Simulation summary

We ran hybrid DFT (HSE06) on RbTaF₆ (rubidium hexafluorotantalate) [Fm3̄m] (uniaxial [001] strain of -1%) and found that its calculated smallest direct gap is 8.803 eV.

When Ba3Zn3SbAs2H3 [R3] is calculated with DFT (PBEsol) (remark: without LO-TO splitting), the highest zone-center phonon is 1184 cm⁻¹.

We ran DFT (r2SCAN) on NaGdSe2 [R-3m] (-0.8% biaxial strain in the (0001) plane) and found that its lowest optical phonon at the zone centre (negative if imaginary) is 109.5 cm⁻¹.

When Ga₂AlSbTe₃ [Cm] (cell parameters taken from Ga₂AlAsTe₃) is calculated with DFT (r2SCAN), the lowest optical phonon at the zone centre (negative if imaginary) is 31.29 cm⁻¹.

We ran DFT (r2SCAN) on Sc2PN [P4/mmm] (at 3 GPa) and found that its volume is 14.9 Å³ per atom.

We ran revTPSS on ordered TiTa₀.₅Nb₀.₅Ge [P4̄m2] and found that its volume is 16.8 Å³ per atom.

We ran PBE0 on LiAgSc2Te4 [I-4] and found that its calculated band gap is 3.03 eV.

We ran DFT (PBEsol) on YScPt [P4/nmm] and found that its resistivity times mean free path, ρλ (along c) is 10.80 10⁻¹⁶ Ω m².

We ran DFT (PBEsol) on calcite-type magnesium carbonate (at 10 gigapascals) (remark: without LO-TO splitting) and found that its highest zone-center phonon is 1493 cm⁻¹. Experiment gives MgCO3 (R-3c) at ambient pressure a highest zone-centre phonon of 1446 cm⁻¹ (single crystal, Raman).

We ran SevenNet-0 (machine-learned potential) on CuBiTe [Pmn21] (remark: doubtful: it relaxed to a cell whose proportions differ from the given one's by over 8%) and found that its bulk modulus is 47 GPa.

When Ba₆HfO₈ [Fm3̄m] (at 4 gigapascals) is calculated with DFT (PBEsol), the calculated band gap is 2.55 eV.

We ran PET-OMat-S (machine-learned potential) on layered perovskite strontium orthotitanate and found that its volume is 13.9 Å³ per atom. When it is measured, the volume is 13.58 Å³/atom (diffraction).

We ran AM05+SOC on MgHf2Ir [Fm-3m] and found that its density of states within about 0.2 eV of the Fermi level is 0.846 states/eV per atom and its mean Fermi velocity is 2.573 10⁵ m/s.

When ZnZrO3 [R-3] is calculated with rigid-ion Morse (force field), the bulk modulus is 148 GPa.

When Mg2Pb2S3Se [R3m] is calculated with DFT (r2SCAN), the electron effective mass is 0.55 electron masses.

When NbCo₃Al₂ [P4/mmm] is calculated with TM, the density of states within about 0.4 eV of the Fermi level is 0.553 states/eV per atom.

When β1-Cu₃Al [Fm3̄m] ((111)-plane biaxial strain: +2%) is calculated with MGGAC, the density of states within about 0.2 eV of the Fermi level is 0.261 states/eV per atom and the mean Fermi velocity is 12.08 10⁵ m/s.

We ran DFT (PBEsol) on PdNi5 [P-6m2] and found that its elastic constant C13 is 149.4 GPa, its elastic constant C33 is 355.8 GPa, its elastic constant C44 is 57.28 GPa, its largest spin moment on one atom is 0.728 μB, its Poisson's ratio (Hill average) is 0.343 and its longitudinal speed of sound in a polycrystal is 5.718 km/s.

When LaPt₂Zn₂ [Fmmm] is calculated with DFT (r2SCAN), the volume is 19.4 Å³ per atom.

We ran rev-vdW-DF2 on Ba4Mg2PdAuSn4 [Imm2] and found that its calculated band gap is 0.00 eV.

When Ba₂TlSbO₆ [I4/m] (at 12 gigapascals) is calculated with hybrid DFT (HSE06) (remark: without LO-TO splitting), the highest zone-center phonon is 813 cm⁻¹.

When GaGePb [R3̄m] is calculated with r2SCAN+SOC, the formation energy is 0.20 eV per atom.

We ran hybrid DFT (HSE06) on Pd (palladium) [Fm3̄m] ((110)-plane biaxial strain: +1.6%) and found that its volume is 15.1 Å³ per atom. Experimentally, unstrained Pd (Fm-3m) has a volume of 14.75 Å³/atom (diffraction).

We ran HISS on Sc₂YAl₂N₅ [R3m] ((0001)-plane biaxial strain: +3%) and found that its calculated band gap is 1.79 eV.